Simulation summary

ordered Sn0.5Ge0.5Sb2Te4, 2D sheet, +1.6% in-plane uniaxial strain perpendicular to the shortest lattice vector, other dimensions fixed by PBE (remark: doubtful) => conduction band minimum below the vacuum level 5.03 eV
ZrVCo6 (P63/mmc, hexagonal) by PBE => average volume per atom 12.1 Å³ per atom
NaLiBa2As2 (P-62m) by PBE => average electron effective mass 0.19 m₀
LiCr2Ga3O8 (R3m, rhombohedral) by PBE+U => net magnetization 0.43 μ_B/atom
CuAu-type CuInSe2, under biaxial strain of +2% in the (001) plane, other dimensions fixed by WC => ΔE vs. the undeformed cell 7.188 meV atom⁻¹, mean in-plane stress σ_∥ (positive = tensile) 2.497 GPa
ordered PbS0.25Se0.5Te0.25 (C2/m, monoclinic) by HSE06 => calculated band-gap energy 0.84 eV
wurtzite InSb (P63mc), -2% biaxial strain in the (0001) plane by TPSS => average volume per atom 34.9 Å³ per atom [observed: unstrained InSb (F-43m): volume 33.85 Å³/atom (diffraction)]
C (Fd-3m) by LDA => hole effective mass (harmonic mean over directions) 0.348 m₀ [observed: hole mass 1.1 m_e (diamond, single crystal, effective mass from Hall data, natural p-type, Hall measurements)]
AuLi2AsO4 (P-42m, tetragonal) by r2SCAN (remark: doubtful) => hole effective mass (harmonic mean over directions) 3.572 m₀
CaCoO2 (P4/mmm) by PW91 => net magnetization 0.46 μ_B/atom
SiSn (Imm2) by PBEsol => a-axis length 4.195 Å, length of lattice vector b 4.247 Å, c lattice constant 18.00 Å, crystallographic density D_x 4.561 g/cc, mean nearest-neighbour distance 2.536 Å, minimum distance from Sn to its nearest neighbors 2.584 Å
ordered Sc0.5In0.5N (R-3m, rhombohedral) by PBEsol => a-axis length 3.248 Å, c lattice constant 15.55 Å, crystallographic density D_x 6.582 g/cc, mean nearest-neighbour distance 2.261 Å, minimum distance from N to its nearest neighbors 2.241 Å, distance from nitrogen to the furthest atom in its first coordination sphere 2.319 Å
Sc2InGaAl2N6 (C2, monoclinic), external pressure of 8 GPa by PBEsol => a-axis length 5.285 Å, length of lattice vector b 9.061 Å, c lattice constant 5.281 Å, crystallographic density D_x 5.763 g/cc, mean nearest-neighbour distance 2.069 Å, minimum distance from Ga to its nearest neighbors 2.066 Å
ordered Sn0.2Si0.3Ge0.5 (C2, monoclinic) by GFN1-xTB (tight binding) => arithmetic mean of the Voigt and Reuss shear moduli 33.14 GPa, VRH Young's modulus 86.59 GPa
SnPtSe4, 2D sheet, uniaxial ΔL/L_0 = -1.2% along the in-plane direction orthogonal to a shortest lattice vector by PBE => conduction band minimum below the vacuum level 4.65 eV
CsLuSn2O6 (I-42m, tetragonal) by PBEsol => formation energy -2.00 eV per atom
famatinite Cu3SbS4 (I-42m, tetragonal) by PET-OMAD-S (machine-learned potential) => average volume per atom 18.9 Å³ per atom [observed: volume 19.49 Å³/atom (diffraction)]
ordered Ti0.5Zr0.5O2 (R-3m, rhombohedral), external pressure of 9 GPa by GW (G0W0@PBE) => calculated smallest direct gap 3.341 eV [observed: Ti0.5Zr0.5O2 (alloy, Pbcn) at ambient pressure: band gap 3.65 eV (diffuse reflectance at room temperature)]
Ba2YCu3O8 (P4/mmm, tetragonal), external pressure of 4 GPa by PBEsol => density of states N(E) averaged over approximately E_F ± 0.4 eV 0.493 states/eV per atom
rock-salt InN (Fm-3m, cubic) by PBEsol => average volume per atom 12.5 Å³ per atom [observed: InN (P63mc): volume 15.39 Å³/atom (diffraction)]
Zn3Bi2S2Cl8 (C2/m), -1% biaxial strain in the (001) plane by MACE-MPA-0+D3(BJ) (machine-learned potential) => ΔE vs. the undeformed cell 1.072 meV atom⁻¹, mean in-plane stress σ_∥ (positive = tensile) -0.736 GPa
Heusler TiNi2Ga (Fm-3m, cubic), at the lattice parameters of TiNi2Al by vdW-DF-C09 => net magnetization 0.00 μ_B/atom
GeSb2SeTe3 (R3m, rhombohedral), -1.5% isotropic strain within the (0001) plane by HSEsol (remark: doubtful: the gap is so narrow that the bands may be crossed or inverted) => calculated smallest direct gap 0.130 eV
ZrGe3O8 (P-4m2, tetragonal) by PET-MAD-S 1.6 (machine-learned potential) => average volume per atom 11.4 Å³ per atom
CuAlSiSe4 (I-4, tetragonal), -1.5% isotropic strain within the (001) plane by PET-OMat-S (machine-learned potential) => average volume per atom 22.9 Å³ per atom
ordered Hg0.5Zn0.5Se (P3m1, trigonal) by PBEsol => minimum optical phonon frequency ω_min at the Γ point (imaginary modes negative) 28.42 cm⁻¹
BAlN2 (P-4m2, tetragonal), -1% isotropic strain within the (001) plane by PBEsol => ΔE vs. the undeformed cell 2.877 meV atom⁻¹, mean in-plane stress σ_∥ (positive = tensile) -5.108 GPa
AlCu (P4/mmm), -0.75% uniaxial strain along [110] by PET-OMat-S (machine-learned potential) (remark: without LO-TO splitting) => maximum zone-center phonon frequency (no LO-TO splitting) 258 cm⁻¹
KLaHf2O6 (Amm2, orthorhombic), external pressure of 2 GPa by PBEsol => distance from oxygen to the furthest atom in its first coordination sphere 2.076 Å, dilatation ΔV/V -1.217 %
CrAu4 (I4/m, tetragonal), AFM, alternating (110) planes by PBE => crystallographic density D_x 16.06 g/cc, mean nearest-neighbour distance 2.864 Å
La2ZrTiO7 (Cmc21, orthorhombic) by LDA (remark: doubtful) => hole effective mass (harmonic mean over directions) 3.925 m₀
MgCdZn2S4 (P3m1), +2% biaxial strain in the (0001) plane, other dimensions held by PBEsol => ΔE vs. the undeformed cell 7.671 meV atom⁻¹, mean in-plane stress σ_∥ (positive = tensile) 2.761 GPa